First-principles data

- Li4In2PbSn (R-3m): SevenNet-l3i5 (machine-learned potential) shear modulus (Hill average) 8.78 GPa, Young's modulus (Hill average) 24.00 GPa, elastic constant C11 42.76 GPa, elastic constant C12 23.71 GPa, elastic constant C13 22.89 GPa, elastic constant C33 46.23 GPa
- GaAlN2 (P3m1, No. 156): r²SCAN (remark: doubtful: it includes the strain energy of another functional's geometry) energy relative to the Pmn21 structure 4.67 meV/atom
- GeSi5N8 (Pm), +3% biaxial strain in the (010) plane: GGA-PBE calculated band gap 3.52 eV
- MoTe2, sheet: HSE06@PBE calculated band gap 1.63 eV
- stannite Cu2ZnSnSe4, (100) plane strained biaxially by +1.5%: HSEsol (remark: doubtful: it includes the strain energy of another functional's geometry) energy relative to the unstrained cell 8.134 meV/atom
- Hf3WGe3Si5 (P2, No. 3): r2SCAN+rVV10 (remark: doubtful: it includes the strain energy of another functional's geometry) formation energy -0.35 eV/atom
- BaAlGaO3Cl2 (P-62c, No. 190): PBE0@PBE calculated band gap 5.55 eV
- Sn3GeO8 (I-42m), at 15 GPa: PBE0 calculated smallest direct gap 4.271 eV
- Cu4SeTe3 (P-6m2, No. 187): GGA-PBEsol formation energy -0.02 eV/atom
- Bi2RuFeO6 (R3, No. 146), (0001) plane strained biaxially by +1%: GGA-PBEsol volume 12.1 Å³/atom
- TaVN2 (P-6m2), +2% biaxial strain in the (0001) plane, other dimensions held: GGA-PBEsol lowest optical phonon at the zone centre (negative if imaginary) 215.2 cm⁻¹
- zinc-blende CdSe: GGA-PBE Poisson's ratio (Hill average) 0.350, longitudinal speed of sound in a polycrystal 3.503 km/s, transverse speed of sound in a polycrystal 1.682 km/s, elastic Debye temperature 181.5 K [measured: CdSe (P63mc): Poisson's ratio = 0.37, longitudinal speed of sound = 3.68 km/s (polycrystal, 295 K, ultrasonic pulse-echo), transverse speed of sound = 1.54 km/s (single crystal, 300 K, piezoelectrically active shear mode), Debye temperature = 181 K]
- SnSi4C5 (P3m1): PBE+D3(BJ) calculated smallest direct gap 2.539 eV
- CuAu-ordered Ga2PAs: GFN1-xTB (tight binding) (remark: without LO-TO splitting) highest zone-center phonon 296 cm-1
- In2Al2As2SbP (P1, No. 1), ordered, space group P1, 67% unlike pairs: GGA-PBE calculated band gap 0.54 eV
- InScN2 (P3m1, No. 156): GGA-PBEsol calculated smallest direct gap 1.196 eV
- HfTiN (Cmmm): optB88-vdW volume 13.8 Å³/atom
- ScGaAlInO6 (R3, No. 146), uniaxial ε_[0001] = +1.5%, ε⊥ = 0: HSE calculated smallest direct gap 4.968 eV
- Fe3V2O8 (Cmce, No. 64): r²SCAN calculated gap between filled and empty bands at the mesh's k-points, which can be wider than the band gap (0 if under 0.1 eV) 0.00 eV
- Mn2Co2N (P4/mmm, No. 123), (110) plane strained biaxially by +1%: PET-OMat-S (machine-learned potential) energy relative to the unstrained cell 2.020 meV/atom, mean in-plane stress, positive in tension 2.929 GPa
- ZnAl6SiN8 (Pm, No. 6): MACE-MPA-0+D3(BJ) (machine-learned potential) bulk modulus 189 GPa
- BiVBr6, 2D sheet, +1% uniaxial strain along the shortest lattice vector: GGA-PBE electron affinity 5.73 eV
- Mn4InAlB4 (Cmmm, No. 65): GGA-PBEsol (remark: doubtful: it relaxed to a cell whose proportions differ from the given one's by over 8%) density of states within about 0.2 eV of the Fermi level 0.692 states/eV per atom, spin polarisation near the Fermi level 13.46 %, largest spin moment on one atom 0.277 μB
- MgCdHF3 (Cmcm), +1.5% biaxial strain in the (001) plane, other dimensions held: GGA-PBEsol energy relative to the unstrained cell 2.305 meV/atom, mean in-plane stress, positive in tension 2.332 GPa